Computed values

Mn₃Au₄ in I4/mmm, tetragonal | r²SCAN (remark: not the ground state) | DOS near EF (about ±0.2 eV) 0.283 states/eV per atom | spin polarization P close to the Fermi level -5.78 % | modulus of rigidity (Hill average) 28.16 GPa | VRH-averaged elastic modulus E 78.22 GPa | stiffness matrix element C11 127.1 GPa | stiffness matrix element C12 123.3 GPa
TiZnGa in P6₃/mmc, hexagonal | mBEEF | calculated VBM–CBM gap 0.00 eV
TiMoAuAl in Pmmm, neutral He interstitial, 32-atom cell, from the pure elements | PBEsol | formation enthalpy 4.14 eV
Rb₂HfClBr₅ in I4mm, tetragonal, S_Br center (5-fold site), 1 in 20 | r²SCAN (remark: doubtful) | calculated largest energy gap near the Fermi level 1.952 eV
Y₅Ir₃ in P6₃/mcm, hexagonal, Au_Ir center, 1 in 12 | MACE-MPA-0 (machine-learned potential) | substitution energy E_sub 0.16 eV
NiCuAl2 in Fm-3m, (110) surface, 10.3 Å film | r²SCAN | mean NN distance 2.476 Å | slab thickness between the outermost nuclei 8.363 Å | closest atom–atom distance 2.412 Å
YBiO₄ in P2/c, monoclinic | r²SCAN | average electron effective mass 0.39 mₑ
Ag₅Cu₄ in I4/mmm, tetragonal | r²SCAN | lattice parameter a 2.856 Å | lattice parameter c 32.45 Å
MnCr₂Se₄ in Fd3̄m, cubic, Cr_Mn⁰ center, 28-atom cell | r2SCAN0 | calculated largest energy gap near the Fermi level 0.732 eV | calculated energy gap between occupied and unoccupied states 0.000 eV | total magnetic moment per cell 43 μ_B | maximum atom-resolved spin moment 4.494 μ_B
(112̄0)-oriented ScInSe₂ surface in R3̄m, rhombohedral, 3.9 Å film | MS2 | calculated VBM–CBM gap 2.06 eV
(100)-oriented FePd₃ surface in I4/mmm, tetragonal, 3.8 Å film | BLYP | DOS near EF (about ±0.2 eV) 0.978 states/eV per atom | spin polarization P close to the Fermi level -71.72 % | maximum atom-resolved spin moment 3.376 μ_B
BaMgGa₃, film, in (100) orientation,, about 14 Å thick, with Al for the outermost Ga | HSE06 | calculated VBM–CBM gap 0.00 eV
L12 Ni3Fe in Pm-3m, (311) surface, 6.3 Å film | PBEsol | surface energy per unit area 2.85 J m-2
Ba3CrN3 in P63/m, (0001) surface, 13.5 Å film | SevenNet-0 (machine-learned potential) | surface energy per unit area 0.24 J m-2
AgAlTe2 in I-42d | r²SCAN | volume per atom 30.7 Å^3/atom [experiment: volume 29.31 Å³/atom (diffraction)]
(100)-oriented BeZn₄S₅ surface in I4̄m2, tetragonal, 5.6 Å film | r²SCAN | valence band maximum below the vacuum level 6.17 eV